Compound; Symmetry; System; Method; Remark; Result; observed
tetragonal BaGeO2S; No. 123; pressure: 10 GPa; LDA; -; calculated E_gap 0.00 eV; -
α-Ga2O3; No. 167; -; CHGNet 0.3.0 (machine-learned potential); -; volume 10.0 Å³ per atom; Ga2O3 (C2/m): volume = 10.44 Å³/atom (273 K, diffraction)
orthorhombic Ag2GaAlS4; No. 39; -; r2SCAN+rVV10; -; CBM effective mass 0.21 mₑ; -
monoclinic Pt8GeSi7; No. 8; biaxially strained by -0.5% in the (010) plane; PBEsol; -; "electronic density of states near the Fermi level (within about 0.4 eV) 0.249 states/eV per atom; strain-induced change in total energy 0.515 meV per atom; mean in-plane stress (negative in compression) -1.086 GPa"; -
4H-Ge; No. 194; under +3.38% shear between [1-100] and [0001]; PET-OMat-S (machine-learned potential); without LO-TO splitting; top zone-centre optical mode 278 cm⁻¹; unstrained Ge (diamond, Fd-3m): highest zone-centre phonon = 300.7 cm⁻¹ (single crystal, 298 K, Raman scattering)
Cu3S2Se; P-6m2; +1.2% uniaxial strain along [0001]; SevenNet-l3i5 (machine-learned potential); -; "strain-induced change in total energy 1.024 meV per atom; uniaxial stress σ (positive in tension) 1.506 GPa"; -
orthorhombic Ga3AlN4; No. 65; -; PBE; -; "theoretical density 6.433 g/cm3; average nearest-neighbor distance 2.096 Å; unit-cell parameter a 5.975 Å; b lattice parameter 8.452 Å; lattice parameter c 2.987 Å; average distance from the Ga site to its 6 nearest neighbors 2.124 Å"; -
zinc-blende BP; F-43m; -1.5% uniaxial strain along [111], other dimensions held; PET-OMat-S (machine-learned potential); -; "strain-induced change in total energy 3.102 meV per atom; uniaxial stress σ (positive in tension) -5.772 GPa"; -
Be5Hf; P6/mmm; -; PBEsol; -; "electronic density of states near the Fermi level (within about 0.2 eV) 0.228 states/eV per atom; isotropically averaged Drude plasma energy 3.692 eV; in-plane Drude plasma frequency 3.693 eV; Drude plasma energy ħω_p along the c axis 3.692 eV; ρ_0λ averaged over transport directions 18.24 10⁻¹⁶ Ω m²; basal-plane resistivity scaling figure of merit (ρ_0λ) 17.23 10⁻¹⁶ Ω m²"; -
Ga5P2As2Sb; R3m; -0.8% biaxial strain in the (10-10) plane; PET-MAD-S 1.6+D3(BJ) (machine-learned potential); -; volume 22.3 Å³ per atom; -
tetragonal SnHgS2; No. 99; -; vdW-DF-cx; doubtful; electronic density of states near the Fermi level (within about 0.2 eV) 0.200 states/eV per atom; -
rhombohedral ZnSiN2; No. 160; -; PBE; -; "hole effective mass m_h* harmonically averaged over directions 0.530 mₑ; Voigt–Reuss–Hill shear modulus 90.09 GPa; isotropic Young's modulus in the Voigt–Reuss–Hill (VRH) scheme 229.2 GPa; single-crystal elastic constant C11 313.6 GPa; single-crystal elastic constant C12 109.6 GPa"; -